First-principles data

Ti2GaAl3 [Cmmm]
functional: r²SCAN
formation energy: -0.48 eV per atom

rhombohedral ZrCdNAs [R$\bar{3}$m]
functional: r²SCAN
formation energy: -0.88 eV per atom

cubic Cu$_3$AuSn$_4$Sb$_4$ [P$\bar{4}$3m]
functional: r2SCAN+rVV10
remark: doubtful: it includes the strain energy of another functional's geometry
formation energy: 0.08 eV per atom

monoclinic GaSbSeTe$_2$ [C2/m]
functional: rVV10
formation energy: -0.22 eV per atom

hexagonal YNi$_2$Zn$_3$ [P6/mmm]
functional: SevenNet-l3i5 (machine-learned potential)
formation energy: -0.41 eV per atom

orthorhombic Ca$_2$CuSi [Amm2]
functional: rev-vdW-DF2
formation energy: -0.34 eV per atom

rhombohedral Ba$_8$Ni$_3$Pt [R$\bar{3}$m]
functional: PBEsol
formation energy: -0.11 eV per atom

IrGe [P63/mmc]
functional: PBEsol
formation energy: -0.27 eV per atom
expt.: IrGe (Pnma): formation enthalpy -66.21 kJ/mol (direct synthesis calorimetry)

ZrNb3C4 [Pm-3m]
functional: WC
formation energy: -0.72 eV per atom

Sc2AsPSe8 [P1]
functional: vdW-DF-cx
formation energy: -0.64 eV per atom

HfTi2V6Mn3 [Immm]
functional: PBEsol
formation energy: -0.13 eV per atom

rhombohedral ZrCoSi$_2$ [R$\bar{3}$m]
functional: r²SCAN
formation energy: -0.70 eV per atom

monoclinic ordered K$_{1.5}$Rb$_{0.5}$PdO$_2$ [Cm]
functional: r2SCAN+D3(BJ)
remark: doubtful: it includes the strain energy of another functional's geometry
formation energy: -1.21 eV per atom

tetragonal YSbO$_4$ [I4$_1$/a]
functional: r2SCAN+D3(BJ)
formation energy: -2.63 eV per atom

orthorhombic TaNbSi [Fmmm]
functional: PET-OMAD-S (machine-learned potential)
formation energy: -0.61 eV per atom

Ti3RhNi2 [P4/mmm]
functional: r²SCAN
formation energy: -0.49 eV per atom